Computed values

Crystal, Space group, System, Theory, Remark, Result, experiment
Ta4ReMo2Ir, "Pmmm, No. 47", -, PBEsol, doubtful: the cell and its end members may not have kept one structure, mixing energy relative to Ta4Mo3Ir and Ta4Re3Ir in the Pmmm structure -35.98 meV per atom, -
SrRh2B2, Fddd, -, r2SCAN, -, length of lattice vector a 6.045 Å; lattice parameter b 9.389 Å; unit-cell parameter c 10.63 Å, a = 10.672 Å (on the paper's own axes)
W2PtPd3 (110), "Pmm2, No. 25", thickness t = 6.8 Å, PBEsol, -, WF 5.19 eV, -
ordered Cs0.4Li0.6I (010), "C2/m, No. 12", thickness t = 4.7 Å, PBEsol, -, E_vac − E_CBM 1.94 eV, -